Computed values

BLYP run on BaPt₄Si₄ (100) (space group No. 87), thickness t = 12.7 Å (remark: doubtful) finished: density of electronic states g(E) within roughly 0.2 eV on either side of the Fermi level = 0.348 states/eV per atom
r2SCAN run on Mg4PbP2As2 (space group P4/mmm) finished: density of electronic states g(E) within roughly 0.4 eV on either side of the Fermi level = 0.481 states/eV per atom
r²SCAN+D3(BJ)-ATM run on ordered Sc₀.₃₇₅In₀.₃₇₅Ga₀.₂₅N (space group No. 10), substitutional Mg impurity at the Ga site (site 2 of 2), 1 out of 4 finished: substitutional energy = -0.82 eV
r2SCAN run on YScSi (space group No. 139) finished: lattice constant a = 4.224 Å, c-axis length = 15.40 Å, volumetric mass density = 3.913 g/cm³, average nearest-neighbour interatomic distance = 2.928 Å, minimum atomic pair distance r_min = 2.886 Å
r2SCAN run on NiCuTe, slab cut parallel to the (001) plane, ~12 Å thick, indexed on the ordered crystal's axes finished: workfunction = 4.29 eV
optPBE-vdW run on ordered In₀.₂Ga₀.₂Al₀.₆N (space group No. 8), substitutional C impurity at the N site (next to 2 Al, 1 Ga and 1 In), 1 out of 15 (remark: doubtful: it includes the strain energy of another functional's geometry) finished: substitutional energy = 3.85 eV
r2SCAN run on Ta₁₁TiAl₃C₉ (space group No. 8), small pair separation (remark: doubtful: the reference from which the result counts may be unsound) finished: pair binding energy (negative = bound) = 0.399 eV
MACE-MPA-0 (machine-learned potential) run on Fe5Pb (space group P2/m) finished: atomic volume = 13.7 Å^3/atom
PET-OMat-S (machine-learned potential) run on Fe6Co (space group R-3m) finished: minimum optical phonon frequency ω_min at the Γ point (imaginary modes negative) = 174.8 1/cm
r2SCAN run on alpha-PbO2 (space group Pbcn), Fe substituting for Pb, 1 in 8 (remark: doubtful: the moment doesn't fit the electron count, so bands are partly filled on this k-mesh) finished: M_tot per cell = 3.408 Bohr magnetons, highest spin moment of any atom = 2.675 Bohr magnetons
HISS run on monoclinic magnesium tungstate, substitutional Cu impurity at the Mg site, dopant: Cu, 25% finished: calculated largest gap near EF = 4.253 eV, calculated occupied-unoccupied gap = 4.253 eV, M_tot per cell = 1 Bohr magnetons, highest spin moment of any atom = 0.842 Bohr magnetons; vs measured: undoped MgWO4 (wolframite, monoclinic, P2/c): band gap = 4.06 eV
PBEsol run on Sr₂MgAu₄In₃ (space group No. 21), substitutional Cd impurity at the Au site (site 1 of 3), 1 out of 12 finished: density of electronic states g(E) within roughly 0.4 eV on either side of the Fermi level = 0.480 states/eV per atom
rVV10 run on AsNbO4 (space group P-1), Ni substituting for As, 1 in 6 finished: substitutional energy = 2.71 eV
r2SCAN run on Ca3Au4Zn7 (space group P-1), neutral Zn-on-Au antisite (5-fold site), 28-atom cell finished: density of electronic states g(E) within roughly 0.4 eV on either side of the Fermi level = 0.391 states/eV per atom
r²SCAN+D3(BJ) run on ZnBi₂F₈ (space group No. 12) finished: formation energy per atom = -2.59 eV/atom
r2SCAN run on nickel cobalt sulfide (space group No. 141), substitutional Sb impurity at the Ni site, 1 out of 4 finished: density of electronic states g(E) within roughly 0.4 eV on either side of the Fermi level = 0.428 states/eV per atom
r2SCAN run on pyrochlore-type indium disilicate, substitutional Re impurity at the In site, 1 out of 8 finished: M_tot per cell = 0.000 Bohr magnetons, highest spin moment of any atom = 0.000 Bohr magnetons
HSE06 run on Ta₃W₃B₄ (space group No. 8), substitutional N impurity at the B site (site 1 of 3), 1 out of 12 finished: substitutional energy = 2.55 eV
r²SCAN+rVV10 run on FeCuO₃ (space group No. 148), neutral interstitial Fe, 40-atom supercell (remark: not the ground state) finished: M_tot per cell = 26 Bohr magnetons, highest spin moment of any atom = 3.798 Bohr magnetons
PET-OMAD-S (machine-learned potential) run on palladium diselenide (space group No. 205), substitutional Pb impurity at the Pd site, 1 out of 8 finished: substitutional energy = 0.86 eV
MACE-MPA-0 (machine-learned potential) run on Co₄PdAl₅ (space group No. 123) finished: minimum optical phonon frequency ω_min at the Γ point (imaginary modes negative) = 80.01 1/cm
HISS run on CdSnPAs (space group No. 24), substitutional Sb impurity at the As site, 1 out of 8 finished: calculated largest gap near EF = 1.094 eV, calculated occupied-unoccupied gap = 1.094 eV
r²SCAN+rVV10 run on NaCoF3 (space group Pnma), (100) surface, 5.6 Å film (remark: not the ground state) finished: total magnetic moment per atom = 0.60 μB/atom
PBEsol run on MgPt₂Ni (space group No. 123), neutral O in an interstitial position, 32-atom simulation cell, with respect to the elemental phases finished: E_form = 1.65 eV